DFT results

Compound  Space group  Case  Functional  Remark  Result  experimental value
rhombohedral LiHgAs3O6  R3, #146  -  MACE-MPA-0 (machine-learned potential)  -  G_Hill 8.36 GPa; E_VRH 22.41 GPa; C11 40.24 GPa; C12 24.98 GPa; C13 6.68 GPa; C33 52.22 GPa  -
trigonal SnHfS2Se2  P3m1, #156  -  PBE+D3(BJ)  -  formation enthalpy -0.97 eV/atom  -
hexagonal ordered La5Ge1.5Si1.5  P-62m, #189  -  DFT (PBE)  -  volume 30.2 A^3/atom  -
Sr2CdAlBi4  I-4m2  -  DFT-LDA  -  density of states N(E) averaged over approximately EF ± 0.2 eV 0.253 states/eV per atom  -
rock-salt neodymium monotelluride  -  -  PBE+U  -  volume 32.3 A^3/atom  volume 30.69 Å³/atom (diffraction)
half-Heusler LuNiBi  -  on the lattice of MgNiBi  PW91  doubtful: the gap is so narrow that the bands may be crossed or inverted  theoretical smallest valence-to-conduction band gap at the same k-point 0.505 eV  -
gamma-silicon nitride  -  at 20 GPa  r2SCAN meta-GGA  doubtful: it includes the strain energy of another functional's geometry  relative enthalpy ΔH vs. the I-43d polymorph -84.33 meV per atom  -
rhombohedral vanadium diselenide  R-3m, #166  on the lattice of TaSe2  PBE+D3(BJ)  -  mean distance to the closest neighbouring atom 2.508 Å; mean V-site bond distance (CN = 6) 2.508 Å  -
cubic MgPr4Co  F-43m, #216  -  DFT (PBE)  -  formation enthalpy -0.09 eV/atom  -
monoclinic Ge7Si5  Cm, #8  -  DFT (PBEsol)  -  smallest first-neighbour distance of germanium 2.395 Å; maximum distance from Ge to its first-shell neighbors 2.466 Å  -
orthorhombic MgCdCrO4  Imma, #74  -  PBE+U  -  formation enthalpy -2.03 eV/atom  -
tetragonal Ba2ZrSnO6  P4/mmm, #123  -  PET-OMat-S+D3(BJ) (machine-learned potential)  without LO-TO splitting  highest optical phonon frequency at Γ 691 cm-1  -
monoclinic TiV3O8  P2/m, #10  at 15 GPa  DFT (PBEsol)  -  density of states N(E) averaged over approximately EF ± 0.4 eV 0.461 states/eV per atom; degree of spin polarisation around EF 68.80 %; maximum site-projected spin moment 1.074 μ_B  -
hexagonal NbWN2Br2  P-6m2, #187  -  PET-OMat-S (machine-learned potential)  without LO-TO splitting  highest optical phonon frequency at Γ 542 cm-1  -
tetragonal La2ScAlO6  I4/m, #87  -  DFT (PBEsol)  -  theoretical electronic band gap 3.45 eV  -
hexagonal LaPd5  P6/mmm, #191  -  DFT (PBE)  doubtful: the average over energy may be far from the value at the Fermi level itself, and can even change the other way  density of states N(E) averaged over approximately EF ± 0.2 eV 0.796 states/eV per atom  -
orthorhombic ordered ZnS0.4Se0.2Te0.4  C222, #21  -  DFT (PBE)  -  theoretical electronic band gap 0.96 eV  -
monoclinic YScSi2O7  C2, #5  +3.6% biaxial strain in the (001) plane  DFT-LDA  -  mh* (harmonic average over directions) 2.012 m₀  -
trigonal SnZnO2  P3m1, #156  -  DFT (PBEsol)  doubtful: the cell is unstable against strain in DFT  C11 130.5 GPa; C12 63.88 GPa; C13 14.21 GPa; C33 44.68 GPa; C44 -23.46 GPa  -
SrCaMg4Sb4  P2/m  -  DFT (PBEsol)  -  volumetric mass density 4.120 g/cc; mean distance to the closest neighbouring atom 2.929 Å; cell parameter along the b axis 4.673 Å; lattice parameter c 8.075 Å; β (conventional cell) 90.09 deg; mean Ca-site bond distance (CN = 6) 3.263 Å  -
monoclinic In2Ga5As7  Cm, #8  Cm order with 33% unlike pairs  DFT (PBE)  -  energy per atom referenced to the Cm-ordered phase with 48% unlike pairs 1.533 meV per atom  -
GeSi7C8  P3m1  -  GFN1-xTB (tight binding)  -  theoretical smallest valence-to-conduction band gap at the same k-point 2.872 eV  -
Ba2TiZrO6  P4/mmm  -  AM05  -  volume 13.6 A^3/atom  -
cubic Laves phase ZrZn2  -  -  optB88-vdW  -  density of states N(E) averaged over approximately EF ± 0.2 eV 1.244 states/eV per atom  -
gallium nitride  -  +2.4% biaxial strain in the (10-10) plane  PBEsol+D3(BJ)  without LO-TO splitting  highest optical phonon frequency at Γ 656 cm-1  unstrained GaN (P63mc): highest zone-centre phonon 692 cm⁻¹ (300 K, inelastic x-ray scattering)
hexagonal ordered Ta0.25Nb0.75S2  P-6m2, #187  -  optB88-vdW  -  volume 20.0 A^3/atom  -
cubic ordered PbSe0.25S0.75  Pm-3m, #221  -  DFT (PBEsol)  -  a-axis length 5.948 Å; volumetric mass density 7.921 g/cc; mean distance to the closest neighbouring atom 2.974 Å  -
tetragonal ordered HgS0.5Se0.5  P-4m2, #115  -  rev-vdW-DF2  -  volume 28.7 A^3/atom  -
EuZnGa3  Pm-3m  -  PBE+U  -  formation enthalpy -0.29 eV/atom  -
rhombohedral ordered Sn0.2Ge0.8S0.4Se0.6  R3m, #160  -  PET-OMat-S (machine-learned potential)  -  bulk modulus B0 34 GPa  -
In3AlPAs3  R3m  -  DFT-LDA  -  volume 25.5 A^3/atom  -
trigonal In2AuSb3  P-3m1, #164  -  r2SCAN meta-GGA  -  formation enthalpy -0.05 eV/atom  -